Task: estimate the PBE+D3(BJ) result for SnTiS₂Se₂ [P3m1, #156].
Answer: DOS within ~0.4 eV of E_F 0.173 states/eV per atom, Hill shear modulus 22.41 GPa, VRH-averaged elastic modulus E 56.05 GPa, elastic stiffness constant C11 119.1 GPa, elastic stiffness constant C12 29.83 GPa and elastic stiffness constant C13 13.03 GPa

Q: What does DFT (PBEsol) give for Si₅C₃Sn₂ [Cm, #8]?
A: The DOS within ~0.4 eV of E_F is 0.199 states/eV per atom.

Task: estimate the DFT (PBE) result for NiAs-type iron selenide.
Answer: mean atomic volume 16.1 Å^3/atom
In experiments on it, the volume is 17.06 Å³/atom (diffraction).

Task: estimate the DFT (PBE) result for a neutral Ta vacancy (next to 9 Ge and 1 Si) in Ta3Ge5Si [C2] (27-atom cell).
Answer: DOS within ~0.4 eV of E_F 0.338 states/eV per atom

Task: estimate the PET-OMAD-S (machine-learned potential) result for a (010)-oriented surface of Pt₂GeSi [Pmc2₁, #26] (18.2 Å film).
Answer: E_surf 1.88 J/m2

Task: estimate the rigid-ion Morse (force field) result for a (100)-oriented surface of SnSiO₄ [P4̄2₁m, #113] (11.3 Å film).
Answer: E_surf 1.46 J/m2

Task: estimate the DFT (PBEsol) result for a (010)-oriented surface of BaNCSCl [P2₁/m, #11] (9.1 Å film).
Answer: E_vac − E_CBM 1.76 eV

Q: What does DFT (PBEsol) give for Zn₂CdMg₃O₆ [P1, #1]?
A: The calculated E_gap is 1.51 eV.

Task: estimate the DFT (PBE) result for SnGeO₄ [P4̄2₁m, #113].
Answer: mean atomic volume 11.2 Å^3/atom

Task: estimate the DFT (PBE) result for a (001) film of TiSi (about 10 Å thick, with Al for the outermost Si).
Answer: magnetic moment 0.16 μB per atom

Q: What does DFT (r2SCAN) give for a Cu substitutional on Zn in ZnMgCs₂F₆ [Fm3̄m, #225] (1 in 4)?
A: The average of the 6 shortest interatomic distances from the doping site is 2.121 Å and the ΔV/V (per-atom volumes) is 0.686 %.

Q: What does DFT (PBEsol) give for a neutral native As interstitial in molybdenum monoarsenide (MoAs) [P6₃/mmc, #194] (32-atom cell)?
A: The DOS within ~0.4 eV of E_F is 0.501 states/eV per atom.

Q: What does DFT (PBE) give for a (111) film of Mg3Sc (about 8 Å thick)?
A: The DOS within ~0.2 eV of E_F is 1.000 states/eV per atom.

Q: What does revPBE give for a (100)-oriented surface of MoWSi₄ [C2/m, #12] (3.9 Å film)?
A: The DOS within ~0.2 eV of E_F is 1.099 states/eV per atom.

Q: What does DFT (PBEsol) give for GaIn₄Sb₅ [Imm2, #44]?
A: The mean atomic volume is 33.1 Å^3/atom.

Task: estimate the DFT (PBEsol) result for a Mg substitutional on Hg in Hg₂CdTe₃ [C2, #5] (1 in 8).
Answer: calculated largest E_g near the Fermi energy 0.648 eV and calculated E_LUMO − E_HOMO 0.648 eV